DFT (PBEsol) predicts that CsYO2 (cesium yttrium oxide) (R-3m, No. 166) has an electron effective mass m* of 0.45 m0.

DFT (r2SCAN) gives Sc3AuO6 (P-1) an electron effective mass m* of 1.72 m0.

DFT (r2SCAN) predicts that MgBe2HgTe4 (magnesium beryllium mercury telluride) (P-42m, No. 111) has a formation enthalpy of -0.49 eV/atom.

DFT (PBEsol) gives Ag2ZnSnS4 (silver zinc tin sulfide) (Pc, No. 7) (biaxially strained by +1.5% in the (001) plane) (remark: without LO-TO splitting) a top zone-centre optical mode of 337 1/cm.

DFT (PBEsol) predicts that intermetallic LaYCuZn (P4mm, No. 99) has a density of states within about 0.2 eV of the Fermi energy of 0.974 states/eV per atom, an average Fermi velocity of 3.059 10⁵ m/s, a G_VRH of 25.76 GPa, a Hill Young's modulus EH of 68.11 GPa, an elastic stiffness constant C11 of 84.52 GPa and an elastic stiffness constant C12 of 52.86 GPa.

r2SCAN+D4 gives ZnAl2O4 spinel (-0.75% uniaxial strain parallel to [110]) a calculated energy gap of 4.77 eV.

OFR2 predicts that CuBiW2O8 (copper bismuth tungsten oxide) (P1, No. 1) (biaxially strained by -1% in the (001) plane) has a calculated minimum direct energy gap of 1.275 eV. In the lab, unstrained CuBiW2O8 (P1) shows a smallest direct gap of 1.91 eV (powder, UV-visible absorption).

DFT (PBEsol) gives Hf3NiN (Cmcm) a formation enthalpy of -1.07 eV/atom.

DFT (LDA) gives WRu2In (P4/mmm) a density of states within about 0.2 eV of the Fermi energy of 0.879 states/eV per atom, an average Fermi velocity of 4.081 10⁵ m/s, a Drude plasma energy ħω_p averaged over directions of 5.625 eV, an intraband plasma energy for polarisation parallel to the basal plane of 5.731 eV, a Drude plasma frequency for light polarized along c of 5.404 eV and a ρ0λ averaged over transport directions of 7.776 10⁻¹⁶ Ω m².

hybrid DFT (HSE06) gives RbSnAs (rubidium tin arsenide) (R3m, No. 160) a calculated minimum direct energy gap of 0.875 eV and a direction-averaged hole mass mh (harmonic mean) of 0.299 m0.

SCAN+rVV10 gives As3 Be2 Ge2 P1 (C2, No. 5) a calculated energy gap of 0.85 eV.

DFT (PBEsol) gives L12 Pt3Ni (Pm-3m) (remark: doubtful) a spin polarisation near the Fermi level of -44.15 %.

DFT (LDA) predicts that Cu2 Mg1 S1 Si1 Te3 (Cm, No. 8) has a direction-averaged hole mass mh (harmonic mean) of 0.288 m0.

optB88-vdW predicts that intermetallic Ga3Al2Bi5 (I-4m2, No. 119) has a density of states within about 0.2 eV of the Fermi energy of 0.095 states/eV per atom.

DFT (r2SCAN) predicts that MgHf3C4 (magnesium hafnium carbide) (Pm-3m, No. 221) has a calculated energy gap of 0.00 eV.

optB88-vdW gives intermetallic CaPdAg (Imma, No. 74) a density of states within about 0.2 eV of the Fermi energy of 0.344 states/eV per atom.